Computed values

According to HSE06 hybrid DFT, Mg₃In₂ (space group #164) (remark: doubtful) has an electronic DOS in a window of about ±0.2 eV centered on the Fermi energy of 0.347 states/eV per atom.
At the PET-OMAD-S (machine-learned potential) level, B₂CSe (space group #122) shows a G_VRH of 182.8 GPa, a Young's modulus E in the Hill approximation of 419.5 GPa, a second-order elastic constant C11 of 410.7 GPa, a second-order elastic constant C12 of 72.30 GPa, a second-order elastic constant C13 of 102.1 GPa and a second-order elastic constant C33 of 411.4 GPa.
According to vdW-DF-cx, TaS₂ (space group #164) (lattice fixed to that of TaSe₂) has an electronic DOS in a window of about ±0.2 eV centered on the Fermi energy of 0.589 states/eV per atom and a Fermi velocity averaged over the Fermi surface of 4.702 10⁵ m/s.
According to DFT (PBEsol), BaPdZnIn (space group #160) has an atomic volume of 25.9 Å³ per atom.
According to r2SCAN meta-GGA, K₂GaScO₄ (space group #10) has a calculated Eg of 3.93 eV.
According to HSE06 hybrid DFT, Nb₂Cu (space group #69) has a calculated Eg of 0.00 eV.
According to r2SCAN-L, Al₄P₃N (space group #160) has a calculated smallest valence-to-conduction band gap at the same k-point of 0.760 eV.
According to WC, NbO (space group #221) (uniaxially strained by +0.5% along [111]) has an atomic volume of 12.4 Å³ per atom. As measured, unstrained NbO (Pm-3m) has a volume of 12.44 Å³/atom (diffraction).
At the r2SCAN+D4 level, CaBi₂S₄ (space group #12) shows a mean clamped-ion dielectric constant of 6.719 and a polarization-averaged long-wavelength refractive index of 2.592.
According to sX-LDA, Ca₃AlGa₂Si₂NbO₁₄ (space group #5) (uniaxially strained by +1% along [100]) has a calculated smallest valence-to-conduction band gap at the same k-point of 5.381 eV.
At the CHGNet 0.3.0+D3(BJ) (machine-learned potential) level, Sc₃VO₄Br₄ (space group #42) (pressure: 1.5 GPa) shows an atomic volume of 19.1 Å³ per atom.
According to r2SCAN meta-GGA, zinc-blende CdS (space group F-43m) (+1.5% shear strain between [110] and [001]) has a mean NN distance of 2.546 Å, a shortest S–neighbor distance in the first coordination shell of 2.546 Å and a maximum first-shell S–neighbour separation r_max of 2.550 Å.
According to DFT (PBEsol), SrPd₂Si₂ (space group #139) has an atomic volume of 18.1 Å³ per atom.
According to HSE06 hybrid DFT, PNO (space group #9) ((001)-plane biaxial strain: +1.5%) has a calculated Eg of 6.68 eV.
According to DFT (PBEsol), HgZn₃S₂Se₂ (space group #156) has a softest optical mode frequency at q = 0 (negative if unstable) of 27.89 cm⁻¹.
According to PET-MAD-S 1.6+D3(BJ) (machine-learned potential), Sr₂H₂BrI (space group #99) has a G_VRH of 20.13 GPa, a Young's modulus E in the Hill approximation of 49.42 GPa, a second-order elastic constant C11 of 69.95 GPa, a second-order elastic constant C12 of 17.09 GPa, a second-order elastic constant C13 of 21.73 GPa and a second-order elastic constant C33 of 30.61 GPa.
At the vdW-DF2 level, La2Sc2InN5 (space group R3m) shows an atomic volume of 15.4 Å³ per atom.
At the rev-vdW-DF2 level, tungstenite (WS₂) (space group #194) shows an atomic volume of 18.0 Å³ per atom. As measured, it has a volume of 17.68 Å³/atom (diffraction).
At the MACE-MPA-0 (machine-learned potential) level, Cu₂CdSnSSe₃ (space group #8) (uniaxially strained by +2% along [010]) shows an atomic volume of 24.6 Å³ per atom.
At the DFT (PBEsol) level, Ni₃Co₄Ge₂ (space group #164) shows a bulk elastic modulus of 215 GPa.
At the DFT (PBEsol) level, FeBiTe (space group #14) shows an E_f of -0.08 eV per atom.
According to DFT (PBEsol), InScAu₂Si₂ (space group #187) has an E_f of -0.47 eV per atom.
At the HSE06 hybrid DFT level, Ag₄CuAl₅ (space group #123) (lattice fixed to that of Ru₄CuAl₅) shows an electronic DOS in a window of about ±0.2 eV centered on the Fermi energy of 0.235 states/eV per atom.
According to DFT (PBEsol), CoPd₂Ni (space group #123) has a density ρ of 10.83 g/cm^3, a mean NN distance of 2.597 Å, a unit cell dimension a of 3.759 Å, a lattice parameter c of 3.585 Å and a mean Pd-site bond distance (CN = 12) of 2.618 Å.
At the DFT-LDA level, ZrPd₃B (space group #221) (remark: without LO-TO splitting) shows a highest-frequency Γ mode without LO–TO splitting of 533 cm⁻¹.
At the PET-OMAD-S (machine-learned potential) level, SiGe₉ (space group #119) (uniaxial ε_[110] = +1.6%, ε⊥ = 0) shows an energy relative to the unstrained structure of 1.912 meV/atom and a uniaxial stress (tension positive) of 1.687 GPa.
At the DFT-LDA level, Mg₇Ga (space group #225) shows a calculated Eg of 0.00 eV.
According to r2SCAN meta-GGA, CsRbAgCl₇ (space group #119) has an ω_max(Γ) of the simulation cell of 352.7 cm⁻¹.
At the CAM-B3LYP+SOC level, Cd₃Hg₂Se₅ (space group #160) ((101̄0)-plane biaxial strain: -0.5%) shows a calculated smallest valence-to-conduction band gap at the same k-point of 2.739 eV.
According to DFT (PBEsol), Ti₂ZnIn (space group #123) has a softest optical mode frequency at q = 0 (negative if unstable) of 145.3 cm⁻¹.
According to SevenNet-0+D3(BJ) (machine-learned potential), F (space group Fmmm) (at 2 GPa) has an atomic volume of 14.5 Å³ per atom.
According to r2SCAN+SOC, Cu₄Hg₂SiGeS₈ (space group #6) (uniaxially strained by -1% along [100]) has a calculated smallest valence-to-conduction band gap at the same k-point of 0.561 eV.